tetragonal ReTlO₄ in I4₁/a
functional: a calculation of effective masses (r2SCAN on HSE06+D3's structure, without spin-orbit coupling)
average hole effective mass: 1.85 mₑ
minimum eigenvalue of the hole effective-mass tensor: 1.56 mₑ
largest principal effective mass of holes: 2.99 mₑ
valence-band DOS effective mass: 5.77 mₑ
energy separation between the highest and second-highest valence bands at the VBM k-point: 0.70 eV
minimum energy spacing between the highest and second-highest valence bands near the band edge: 0.31 eV

orthorhombic Zr₂CaBaO₆ in Imm2
functional: r²SCAN
D_calc: 5.41 g cm⁻³
energy above the lowest-energy combination of other phases: 44 meV per atom
cohesive energy: 6.81 eV/atom

monoclinic MoLi₃NaO₅ in Cc
functional: HSE
theoretical energy band gap: 4.44 eV

K2Cu2HfTe4 in C222
functional: r2SCAN+rVV10
D_calc: 5.55 g cm⁻³
energy above the lowest-energy combination of other phases: 6 meV per atom
cohesive energy: 3.81 eV/atom

hexagonal YN₃H₆ in P6₃
functional: HSE
theoretical energy band gap: 3.95 eV

rhombohedral Bi₂LiSbO₆ in R3
functional: GGA-PBEsol
remark: without LO-TO splitting
highest optical phonon frequency at Γ: 629 cm-1

tetragonal SnAl₃Li₂ in P4/mmm
functional: GGA-PBEsol
300 K nanowire resistivity for a square cross section 8 nm on a side: 10.6 uOhm cm

tetragonal ScMg₂O₂N in I4/mmm
functional: r²SCAN
remark: or more
m*e along the heaviest axis: 50 mₑ

tetragonal CuHfSiP in P4/nmm
functional: r²SCAN
cell volume per atom: 14.9 Å³/atom

tetragonal AgTeI in P4₁
functional: r2SCAN+rVV10
enthalpy of formation: -0.15 eV/atom

AgScCl4 in P2/c
functional: r2SCAN+D4
enthalpy of formation: -1.88 eV/atom

hexagonal HgBaO₂ in P6₃22
functional: r²SCAN
cell volume per atom: 21.2 Å³/atom
experiment: volume = 20.59 Å³/atom (diffraction)

tetragonal PaLaO₄ in I4₁/amd
functional: HSE
theoretical smallest direct gap: 4.58 eV

hexagonal TiMgB₄ in P6/mmm
functional: r²SCAN
electron-phonon resistivity at 300 K: 6.9 uOhm cm

tetragonal In₃MgBa in I4̄m2
functional: r²SCAN
enthalpy of formation: -0.50 eV/atom

Ba2Si2TeO8 in P4bm
functional: r²SCAN
net spin moment: 0.00 μB/atom

tetragonal AuLi₂K₃ in P4/nmm
functional: r²SCAN
cell volume per atom: 45.8 Å³/atom

CsCl2F7 in C2/m
functional: HSE
cell volume per atom: 24.0 Å³/atom

Ba2SrSc2O6 in I4/mmm
functional: r²SCAN
cell volume per atom: 16.0 Å³/atom

rhombohedral BiNaF₄ in R3̄m
functional: r²SCAN
D_calc: 5.72 g cm⁻³
cohesive energy: 3.84 eV/atom

Ti3TaC4 in Pm-3m
functional: GGA-PBEsol
ratio of the largest to the smallest principal resistivity: 1.00
electron-phonon resistivity at 300 K along the direction of highest conductivity: 13.37 uOhm cm
300 K nanowire resistivity for a square cross section 8 nm on a side: 20.1 uOhm cm

TaOI2 in C2/m, temperature: 300, mass of: I, mass: 79.9
functional: Boltzmann equation in r2SCAN+rVV10, with I's mass set to 79.9
off-diagonal share of the phonon thermal conductivity at 300 K from r2SCAN Boltzmann transport with one atomic species assigned a different mass: 1 %
r2SCAN BTE 4ph share of heat-carrying phonon scattering at T = 300 K with mass substitution on one element: 9 %
Λ50 at 300 K (phonon BTE, r2SCAN, mass of one element changed): 38.8 nm

orthorhombic Li₂BeC₂N₄ in Ccce
functional: HSE
remark: without LO-TO splitting
highest optical phonon frequency at Γ: 2132 cm-1

tetragonal SrRbSb in P4/nmm
functional: r2SCAN+rVV10
D_calc: 3.63 g cm⁻³
energy above the lowest-energy combination of other phases: 29 meV per atom
cohesive energy: 2.81 eV/atom